Calculations on SrB2PtO6 (R-3, rhombohedral) (-1.2% (0001) biaxial strain) with DFT-HSE06 yield a unit cell dimension a of 4.797 Å, a unit-cell edge length c of 17.17 Å, a mass density of 5.829 g cm⁻³, an average nearest-neighbor distance of 1.548 Å, a shortest Pt nearest-neighbour distance of 1.994 Å and a longest Pt–neighbour distance in the first coordination sphere of 1.994 Å.
Calculations on PuNTe (P4/nmm, tetragonal) (+2% (001) biaxial strain) with DFT-PBEsol yield a unit cell dimension a of 3.934 Å, a unit-cell edge length c of 7.206 Å, a mass density of 11.48 g cm⁻³, an average nearest-neighbor distance of 2.562 Å, a shortest N nearest-neighbour distance of 2.240 Å and a longest N–neighbour distance in the first coordination sphere of 2.240 Å.
Experimentally, unstrained VAl3 (tetragonal, I4/mmm) has a = 3.78, c = 8.322 Å. Calculations on D022 vanadium trialuminide (+1% (110) biaxial strain) with DFT-r2SCAN yield a unit cell dimension a of 3.756 Å, a unit-cell edge length c of 8.318 Å, a mass density of 3.732 g cm⁻³, an average nearest-neighbor distance of 2.640 Å, a shortest Al nearest-neighbour distance of 2.640 Å and a longest Al–neighbour distance in the first coordination sphere of 2.802 Å.
In the lab, BiTe2Br4 (P-1) shows a = 7.26, b = 7.737, c = 9.018 Å (crystal structure analysis, on the paper's own axes). With HSE06+D3, we obtain for BiTe2Br4 (P-1, triclinic) a unit cell dimension a of 7.433 Å, a cell parameter along the b axis of 7.747 Å, a unit-cell edge length c of 9.486 Å, a mass density of 4.914 g cm⁻³ and an average nearest-neighbor distance of 2.771 Å.